{"compound": "cubic Ir3Nb", "space_group": "Pm-3m", "method": "GGA-PBEsol", "electron-phonon coupling constant λ": 0.216, "electrons' mean free path at 300 K [nm]": 19.13}
{"compound": "cubic Al2Sr", "space_group": "Fd-3m", "system": "using the SrRh2 cell parameters", "method": "GGA-PBEsol", "electron-phonon coupling constant λ": 0.322, "electrons' mean free path at 300 K [nm]": 10.35}
{"compound": "cubic copper dialuminide", "space_group": "Fm-3m", "system": "using the AuAl2 cell parameters", "method": "GGA-PBEsol", "electron-phonon coupling constant λ": 0.362, "electrons' mean free path at 300 K [nm]": 16.66}
{"compound": "cubic Rh3LuB", "space_group": "Pm-3m", "method": "GGA-PBEsol", "electron-phonon coupling constant λ": 0.254, "electrons' mean free path at 300 K [nm]": 6.833}
{"compound": "face-centered cubic barium", "method": "GGA-PBEsol", "electron-phonon coupling constant λ": 0.395, "electrons' mean free path at 300 K [nm]": 4.781}
{"compound": "NaCl-type scandium monosulfide", "system": "at 4 gigapascals", "method": "GGA-PBEsol", "remark": "doubtful", "electron-phonon coupling constant λ": 0.671, "experimental value": "ScS (rocksalt, Fm-3m) at ambient pressure: electron–phonon coupling constant = 0.61 (ceramic, by McMillan's formula, specific heat with McMillan formula)"}
{"compound": "body-centered cubic sodium", "system": "shear strain of +3.38% between the [110] and [001] directions", "method": "GGA-PBEsol", "electron-phonon coupling constant λ": 0.184, "electrons' mean free path at 300 K [nm]": 38.51, "experimental value": "unstrained Na (Im-3m): electron–phonon coupling constant = 0.16 (empirical, from tunnelling, Tc and specific heat)"}
{"compound": "LuAl2", "space_group": "Fd-3m", "system": "on the lattice of YAl2", "method": "GGA-PBEsol", "electron-phonon coupling constant λ": 0.406, "electrons' mean free path at 300 K [nm]": 6.183}
{"compound": "fluorite-type niobium dihydride", "space_group": "Fm-3m", "method": "r²SCAN", "electron-phonon coupling constant λ": 0.456, "electrons' mean free path at 300 K [nm]": 6.667}
{"compound": "L12 scandium trialuminide", "method": "GGA-PBEsol", "remark": "doubtful", "electron-phonon coupling constant λ": 0.193}
{"compound": "Pt", "space_group": "Fm-3m", "method": "r²SCAN", "electron-phonon coupling constant λ": 0.699, "electrons' mean free path at 300 K [nm]": 5.050, "experimental value": "electron–phonon coupling constant = 0.6 (empirical, from tunnelling, Tc and specific heat)"}
{"compound": "AlB2-type zirconium diboride", "space_group": "P6/mmm", "system": "+1.6% [11-20] uniaxial strain, lateral dimensions fixed", "method": "r²SCAN", "electron-phonon coupling constant λ": 0.131, "electrons' mean free path at 300 K [nm]": 44.63}
{"compound": "D022 NbAl3", "space_group": "I4/mmm", "system": "-2% uniaxial strain along [110]", "method": "GGA-PBEsol", "remark": "doubtful", "electron-phonon coupling constant λ": 0.066, "electrons' mean free path at 300 K [nm]": 44.61}
{"compound": "Ta", "space_group": "Im-3m", "method": "GGA-PBEsol", "remark": "doubtful", "electron-phonon coupling constant λ": 0.946, "experimental value": "electron–phonon coupling constant = 0.7 (tunnelling)"}
{"compound": "epsilon-dititanium nitride", "system": "[110] axis strained uniaxially by +1.6%", "method": "GGA-PBEsol", "electron-phonon coupling constant λ": 0.335, "electrons' mean free path at 300 K [nm]": 6.016}
{"compound": "cubic lutetium dihydride", "method": "GGA-PBEsol", "electron-phonon coupling constant λ": 0.270, "electrons' mean free path at 300 K [nm]": 11.80}
{"compound": "fcc silver", "system": "at 3 gigapascals", "method": "GGA-PBEsol", "electron-phonon coupling constant λ": 0.113, "electrons' mean free path at 300 K [nm]": 56.56, "experimental value": "Ag (Fm-3m) at ambient pressure: electron–phonon coupling constant = 0.11 (tunnelling)"}
{"compound": "hcp cadmium", "space_group": "P63/mmc", "system": "under biaxial strain of +1.5% in the (10-10) plane, other dimensions fixed", "method": "GGA-PBEsol", "electron-phonon coupling constant λ": 0.608, "electrons' mean free path at 300 K [nm]": 12.12, "experimental value": "unstrained Cd (P63/mmc): electron–phonon coupling constant = 0.38 (by McMillan's formula, inverted McMillan formula from Tc and the Debye temperature)"}
{"compound": "CsCl-type RuTi", "system": "at 3 gigapascals", "method": "GGA-PBEsol", "electron-phonon coupling constant λ": 0.139, "electrons' mean free path at 300 K [nm]": 34.74}
{"compound": "Au", "space_group": "Fm-3m", "system": "+3% biaxial strain in the (110) plane", "method": "r²SCAN", "electron-phonon coupling constant λ": 0.259, "electrons' mean free path at 300 K [nm]": 25.06, "experimental value": "unstrained Au (Fm-3m): electron–phonon coupling constant = 0.13 (femtosecond pump-probe reflectivity)"}
{"compound": "cubic MoTa", "space_group": "Pm-3m", "system": "1/1 superlattice", "method": "GGA-PBEsol", "remark": "doubtful", "electron-phonon coupling constant λ": 0.256}
{"compound": "fluorite-type scandium dihydride", "method": "r²SCAN", "electron-phonon coupling constant λ": 0.320, "electrons' mean free path at 300 K [nm]": 8.567}
{"compound": "alpha-nickel(II) sulfide", "space_group": "P63/mmc", "system": "at 15 gigapascals", "method": "r²SCAN", "remark": "doubtful", "electron-phonon coupling constant λ": 0.582}
{"compound": "orthorhombic barium monosilicide", "space_group": "Cmcm", "method": "GGA-PBEsol", "remark": "doubtful", "electron-phonon coupling constant λ": 0.211, "electrons' mean free path at 300 K [nm]": 8.468}
{"compound": "B2 ScRu", "space_group": "Pm-3m", "method": "r²SCAN", "electron-phonon coupling constant λ": 0.369, "electrons' mean free path at 300 K [nm]": 11.11}
{"compound": "LuNi2 Laves phase", "space_group": "Fd-3m", "method": "r²SCAN", "electron-phonon coupling constant λ": 0.206, "electrons' mean free path at 300 K [nm]": 7.540}
{"compound": "rock-salt ZrC", "space_group": "Fm-3m", "system": "at 2 GPa", "method": "r²SCAN", "electron-phonon coupling constant λ": 0.187, "electrons' mean free path at 300 K [nm]": 21.95}
{"compound": "hexagonal lanthanum monohydride", "space_group": "P63/mmc", "method": "GGA-PBEsol", "remark": "doubtful", "electron-phonon coupling constant λ": 0.560}
{"compound": "body-centered cubic molybdenum", "system": "shear strain of +0.75% between the [110] and [001] directions", "method": "r²SCAN", "electron-phonon coupling constant λ": 0.421, "electrons' mean free path at 300 K [nm]": 13.24, "experimental value": "Mo (bcc, Im-3m): electron–phonon coupling constant = 0.41 (by McMillan's formula, Coulomb pseudopotential taken as 0.13)"}
{"compound": "fluorite-type nickel disilicide", "method": "GGA-PBEsol", "electron-phonon coupling constant λ": 0.271, "electrons' mean free path at 300 K [nm]": 13.34}
{"compound": "gallium-I", "system": "[100] axis strained uniaxially by +0.5%", "method": "GGA-PBEsol", "electron-phonon coupling constant λ": 0.452, "electrons' mean free path at 300 K [nm]": 12.39, "experimental value": "unstrained Ga (Cmce): electron–phonon coupling constant = 0.4 (by McMillan's formula, from Tc and Debye temperature, mu* = 0.1)"}
{"compound": "L12 MgAg3", "space_group": "Pm-3m", "method": "GGA-PBEsol", "electron-phonon coupling constant λ": 0.179, "electrons' mean free path at 300 K [nm]": 29.22}